Calculations on Hf2InS3 (space group P-3m1, No. 164) with PBE yield a density of states within about 0.2 eV of the Fermi level of 0.449 states/eV per atom.

With LDA, we obtain for α-Sn (space group Fd-3m) a density of states within about 0.2 eV of the Fermi level of 0.029 states/eV per atom, a shear modulus (Hill average) of 27.76 GPa, a Young's modulus (Hill average) of 69.26 GPa, an elastic constant C11 of 72.33 GPa, an elastic constant C12 of 32.40 GPa and an elastic constant C44 of 34.61 GPa. In the lab, Sn (Fd-3m) shows a C11 of 69 GPa (inelastic neutron scattering), a C12 of 29 GPa (diamond) and a C44 of 36.2 GPa (inelastic neutron scattering). In the lab, Sn (tetragonal, I41/amd) shows a shear modulus of 18 GPa (298 K). In the lab, Sn (β (tetragonal), I41/amd) shows a Young's modulus of 44 GPa.

With LDA, we obtain for alpha-tungsten monoboride (space group I41/amd, No. 141) (+1.6% equibiaxial strain in (001)) a density of states within about 0.2 eV of the Fermi level of 0.311 states/eV per atom.

With BLYP, we obtain for RuIr2Co (space group C2/m) (+0.8% biaxial strain in the (001) plane) a density of states within about 0.2 eV of the Fermi level of 1.188 states/eV per atom, a mean Fermi velocity of 4.181 10⁵ m/s, a spin polarisation near the Fermi level of -7.67 % and a largest spin moment on one atom of 1.154 μB.

Calculations on SnCdSeTe (space group R3m) (on the lattice of SnGeSeTe) with rVV10 yield a density of states within about 0.2 eV of the Fermi level of 0.143 states/eV per atom and a mean Fermi velocity of 4.811 10⁵ m/s.

With revTPSS, we obtain for AlCuPt2 (space group P4/mmm, No. 123) (uniaxial [110] strain of +3%) a density of states within about 0.2 eV of the Fermi level of 0.173 states/eV per atom and a mean Fermi velocity of 6.486 10⁵ m/s.

Calculations on cubic Laves phase Cr2Nb (+2% equibiaxial strain in (001)) with PBE yield a density of states within about 0.2 eV of the Fermi level of 1.090 states/eV per atom, an energy relative to the unstrained cell of 7.008 meV/atom and a mean in-plane stress, positive in tension of 4.301 GPa.

With vdW-DF-C09, we obtain for Se2Te2VW (space group P-6m2, No. 187) a density of states within about 0.2 eV of the Fermi level of 0.310 states/eV per atom, a spin polarisation near the Fermi level of -22.41 % and a largest spin moment on one atom of 0.844 μB.

Calculations on Al3Co (space group P4/mmm, No. 123) ((001) biaxial strain, ε_∥ = +2.4%, ε_⊥ = 0) with r2SCAN yield a density of states within about 0.2 eV of the Fermi level of 0.450 states/eV per atom, a mean Fermi velocity of 5.765 10⁵ m/s, an energy relative to the unstrained cell of 14.94 meV/atom and a mean in-plane stress, positive in tension of 6.781 GPa.

Calculations on AgAl3 (space group P-6m2, No. 187) with WC (remark: doubtful) yield a density of states within about 0.2 eV of the Fermi level of 0.434 states/eV per atom and a mean Fermi velocity of 8.139 10⁵ m/s.

Calculations on layered LiNiO2 (space group R-3m) (-1.6% biaxial strain in the (0001) plane) with PBEsol yield a density of states within about 0.2 eV of the Fermi level of 0.590 states/eV per atom, a mean Fermi velocity of 1.723 10⁵ m/s, a spin polarisation near the Fermi level of 99.91 %, a largest spin moment on one atom of 0.735 μB, an energy relative to the unstrained cell of 4.901 meV/atom and a mean in-plane stress, positive in tension of -5.702 GPa.

With revPBE, we obtain for AgCu2Pd (space group P4/mmm, No. 123) (at the lattice parameters of AuAgCu2) a density of states within about 0.2 eV of the Fermi level of 0.303 states/eV per atom.